When In3Ga3Sb2P4 (space group Cm, monoclinic) is calculated with PBEsol, the bulk modulus is 62 GPa. We ran r²SCAN on SnGe (space group I212121) and found that its density of states within about 0.2 eV of the Fermi level is 0.041 states/eV per atom. We ran BLYP on ordered Sn0.9Si0.1 (space group R3m, rhombohedral) (remark: doubtful: it includes the strain energy of another functional's geometry) and found that its energy of formation is 0.11 eV per atom. When Fe7Pd (space group Im-3m, cubic) is calculated with v2-sregTM, the net moment is 2.38 μB per atom. We ran PBEsol on MgYNO (space group Pmc21) and found that its volume is 14.2 Å³ per atom. We ran PBEsol on V2CGe (space group P63/mmc, hexagonal) and found that its resistivity at 300 K is 22.7 μΩ cm. When it is measured, the resistivity is 21 μΩ cm (295 K). We ran LDA on HfZrTiTe6 (space group P312, trigonal) and found that its volume is 26.8 Å³ per atom. When NaCl-type calcium selenide is calculated with optB88-vdW, the calculated band gap is 2.29 eV. In experiments on it, the band gap is 3.85 eV (NaCl type, single crystal, 2 K, indirect, X conduction band to Gamma valence band). We ran r²SCAN on ordered Ga0.75Al0.25N (space group I-42m, tetragonal) ((001) plane strained biaxially by +2.4%, remaining dimensions unchanged) and found that its mean distance to the nearest neighbour is 1.942 Å, its shortest distance from N to its first shell of neighbours is 1.917 Å and its longest distance from N to its first shell of neighbours is 1.987 Å. When SnSb2O6 (space group C2/c) is calculated with PBEsol, the Poisson's ratio (Hill average) is 0.242, the longitudinal speed of sound in a polycrystal is 5.289 km/s, the transverse speed of sound in a polycrystal is 3.087 km/s and the elastic Debye temperature is 435.2 K. We ran HSE06 on ferrous oxide (space group P42/mmc, tetragonal) (cell parameters taken from CuO) (remark: doubtful; without LO-TO splitting) and found that its top optical phonon is 770 cm⁻¹. In the lab, unstrained FeO (rock salt, Fm-3m) shows a highest zone-centre phonon of 320 cm⁻¹ (inelastic neutron scattering). When Y3GaO (space group Pm-3m, cubic) is calculated with BEEF-vdW, the density of states within about 0.2 eV of the Fermi level is 0.596 states/eV per atom, the shear modulus (Hill average) is 47.36 GPa, the Young's modulus (Hill average) is 119.6 GPa, the elastic constant C11 is 154.9 GPa, the elastic constant C12 is 48.66 GPa and the elastic constant C44 is 43.87 GPa. When CdSiN2 (space group I-42d, tetragonal) (+1.2% (001) biaxial strain) is calculated with PBEsol, the volume is 11.8 Å³ per atom. We ran HSE06+D3(BJ) on Mo3S2SeTe3 (space group Cm, monoclinic) and found that its calculated band gap is 1.16 eV. We ran PET-OMAD-S (machine-learned potential) on ZrIrP (space group F-43m, cubic) and found that its lowest optical phonon at the zone centre (negative if imaginary) is 186.7 cm⁻¹, its mean lattice thermal conductivity at 300 K is 5.832 W/(m K) and its mean lattice thermal conductivity at 300 K with a single isotope of each element is 5.890 W/(m K). When CdSc2SeTe3 (space group P1, triclinic) is calculated with vdW-DF2, the energy of formation is -0.98 eV per atom. We ran PBEsol on CsK2YNb2O8 (space group P-3m1, trigonal) and found that its mean electronic relative permittivity is 3.317, its long-wavelength refractive index (mean over directions) is 1.821 and its birefringence (extraordinary less ordinary index) is 0.014. When Al3TiRh4 (space group P4/mmm, tetragonal) is calculated with PBEsol, the density of states within about 0.2 eV of the Fermi level is 0.534 states/eV per atom, the shear modulus (Hill average) is 70.87 GPa, the Young's modulus (Hill average) is 191.4 GPa, the elastic constant C11 is 340.1 GPa, the elastic constant C12 is 120.0 GPa and the elastic constant C13 is 181.4 GPa. We ran HSE06 on Hf2Zr3Cu (space group P4/mmm, tetragonal) (remark: doubtful: it includes the strain energy of another functional's geometry) and found that its energy of formation is -0.01 eV per atom. When RbLiO (space group P4/nmm, tetragonal) is calculated with AK13, the calculated smallest direct gap is 4.730 eV. We ran r²SCAN on WTiSi (space group Pmmn) (on the lattice of WMoSi) and found that its mean distance to the nearest neighbour is 2.503 Å and its mean distance from the Ti site to its 7 nearest neighbours is 2.673 Å. When ordered ZrRhAs0.5P0.5 (space group P-4m2, tetragonal) is calculated with PBEsol, the elastic Debye temperature is 365.6 K. When CuSCO3F3 (space group R-3, rhombohedral) is calculated with LDA, the volume is 11.6 Å³ per atom. When CoNi2Ga (space group P4/mmm, tetragonal) (uniaxial [001] strain of -1%) is calculated with PBEsol, the lowest optical phonon at the zone centre (negative if imaginary) is 167.6 cm⁻¹. When Cd3S2Se (space group Immm, orthorhombic) (under 0.5 GPa) is calculated with LDA, the density of states within about 0.2 eV of the Fermi level is 0.200 states/eV per atom. We ran MS0 on CaPdAlSi2 (space group I-4m2, tetragonal) and found that its energy of formation is -0.58 eV per atom. We ran HSEsol on Sr2ScRuO6 (space group Fm-3m, cubic) (cell parameters taken from Ba2ScRuO6) and found that its lowest optical phonon at the zone centre (negative if imaginary) is -111.7 cm⁻¹. When LaSc2AlN4 (space group Pmmm, orthorhombic) (cell parameters taken from YSc2AlN4) is calculated with WC, the density of states within about 0.2 eV of the Fermi level is 0.165 states/eV per atom. When NbRuGe (space group P-6m2) is calculated with HSE12s, the calculated band gap is 0.00 eV. When ordered Ba0.5Sr0.5CdZn (space group P-3m1, trigonal) is calculated with LDA (remark: doubtful), the density of states within about 0.2 eV of the Fermi level is 0.827 states/eV per atom. We ran HSE06 on NiGe (space group P213) (remark: doubtful: the average over energy may be far from the value at the Fermi level itself, and can even change the other way) and found that its density of states within about 0.2 eV of the Fermi level is 0.226 states/eV per atom. We ran HSE06 on BaAu3Si (space group R3m) and found that its lowest optical phonon at the zone centre (negative if imaginary) is 34.86 cm⁻¹.